DFT-r2SCAN run on Sr₂IrRhIn₄ in Amm2, orthorhombic finished: density = 7.973 g/cm³, mean distance to the nearest neighbour = 2.848 Å, lattice constant a = 7.948 Å, lattice constant b = 4.412 Å, lattice constant c = 11.04 Å, mean distance from the Rh site to its 9 nearest neighbours = 2.928 Å
OFR2 run on C₇Ge₄Si in P3m1, trigonal finished: density of states within about 0.4 eV of the Fermi level = 0.113 states/eV per atom
DFT-PBEsol run on Ba₂CaV₂O₈ in R3̄m, rhombohedral finished: elastic constant C33 = 182.5 GPa, elastic constant C44 = 23.72 GPa, Poisson's ratio (Hill average) = 0.339, longitudinal speed of sound in a polycrystal = 5.128 km/s, transverse speed of sound in a polycrystal = 2.532 km/s, elastic Debye temperature = 345.4 K
DFT-HSE06 run on ZrTiTa₄Mo₆ in C2/m, monoclinic, at 7.5 GPa finished: computed band gap = 0.00 eV
SCAN0 run on Zr2Pt2GaSb in I-42d, at 1 GPa finished: computed smallest direct gap = 2.265 eV
DFT-r2SCAN run on MgLaNO in Pmc2₁, orthorhombic finished: energy of formation = -2.11 eV per atom
DFT-r2SCAN run on GaAl₃N₃P in Amm2, orthorhombic, -1% uniaxial strain along [010] finished: longest distance from P to its first shell of neighbours = 2.215 Å, mean transverse strain = 0.275 %
DFT-r2SCAN run on hexagonal WSi2 in P6222, +1.6% uniaxial strain along [11-20], other dimensions held (remark: without LO-TO splitting) finished: top optical phonon = 417 cm⁻¹ [experimental value: WSi2 (I4/mmm): highest zone-centre phonon = 450 cm⁻¹ (film, Raman scattering)]
DFT-PBEsol run on KAgZn₃O₄ in Cm, monoclinic (remark: without LO-TO splitting) finished: top optical phonon = 580 cm⁻¹
CAM-B3LYP run on ZnAlPS in R3m, rhombohedral finished: computed smallest direct gap = 5.921 eV
DFT-r2SCAN run on Ba4Tl3InBi4 in Cm, on the lattice of Ba4Tl3InSb4 (remark: doubtful) finished: mean electronic relative permittivity = 14.36, long-wavelength refractive index (mean over directions) = 3.789
DFT-r2SCAN run on Mg₃TaNb₂Pt₆ in Cmmm, orthorhombic finished: density = 14.07 g/cm³, mean distance to the nearest neighbour = 2.777 Å, lattice constant a = 4.071 Å, lattice constant b = 12.23 Å, lattice constant c = 7.632 Å, mean distance from Ta to its 12 nearest neighbours = 2.836 Å
SOGGA11 run on zincblende MgSe in F4̄3m, cubic finished: computed band gap = 3.50 eV [experimental value: band gap = 4.05 eV (zinc blende, 300 K)]
SG4 run on Na₃SeO₄H in P4̄3m, cubic (remark: without LO-TO splitting) finished: top optical phonon = 811 cm⁻¹
AM05 run on AgCuZn2 in P4/mmm finished: computed band gap = 0.00 eV
DFT-HSE06 run on SrHg2Ge2 in I4/mmm finished: lowest optical phonon at the zone centre (negative if imaginary) = -49.97 cm⁻¹
DFT (LDA) run on K₂CaH₃F in Immm, orthorhombic, +1% biaxial strain in the (001) plane finished: volume = 17.7 Å³ per atom
EAM (force field) run on Heusler TaCo₂Al, -1.5% biaxial strain in the (001) plane finished: energy relative to the unstrained cell = -1.163 meV/atom, mean in-plane stress, positive in tension = 1.199 GPa
DFT-r2SCAN run on Li₂MgZnH₆ in R3, rhombohedral finished: volume = 8.9 Å³ per atom
DFT-PBEsol run on Cs₂RbWO₃F₃ in R3, rhombohedral finished: long-wavelength refractive index (mean over directions) = 1.652, birefringence (extraordinary less ordinary index) = -0.061
DFT-PBEsol run on Cr3Si-type Mo₃Sn finished: Poisson's ratio (Hill average) = 0.295, longitudinal speed of sound in a polycrystal = 6.084 km/s, transverse speed of sound in a polycrystal = 3.280 km/s, elastic Debye temperature = 430.5 K
PET-OMat-S (machine-learned potential) run on La₃LuO₆ in P3m1, trigonal, +3.6% uniaxial strain along [0001] finished: energy relative to the unstrained cell = 5.569 meV/atom, uniaxial stress, positive in tension = 3.266 GPa
MACE-MPA-0 (machine-learned potential) run on Heusler NbCo₂Al in Fm3̄m, cubic, +1.6% biaxial strain in the (001) plane finished: volume = 13.1 Å³ per atom
DFT-HSE06 run on Hf₆N₂O in P3̄1m, trigonal, at 2.5 GPa finished: lowest optical phonon at the zone centre (negative if imaginary) = 107.4 cm⁻¹